First-principles data

At the SevenNet-l3i5 (machine-learned potential) level, Ag2InGaO4 in No. 13 (2 + 2 superlattice) shows a volume of 14 Å³/atom.

At the PBEsol level, Ni5CuIn2 in No. 166 shows a volume of 13 Å³/atom.

At the PBEsol level, NaCl-type InAs shows a volume of 23 Å³/atom. Experimentally, InAs (F-43m) has a volume of 27.79 Å³/atom (diffraction).

According to PBEsol, Sc2IrCo in Fm-3m has a volume of 15 Å³/atom.

At the r2SCAN level, W2Pt2AlCu in No. 11 (2 + 2 superlattice) shows a volume of 15 Å³/atom.

At the PET-OMat-S (machine-learned potential) level, Ta4ReWCr2 in Pmm2 shows a volume of 16 Å³/atom.

According to HSE06, FeCoSi in No. 62 (remark: doubtful: it relaxed to a cell whose proportions differ from the given one's by over 8%) has a volume of 12 Å³/atom.

At the PBEsol level, BaCo3Pb2 in No. 191 shows a volume of 20 Å³/atom.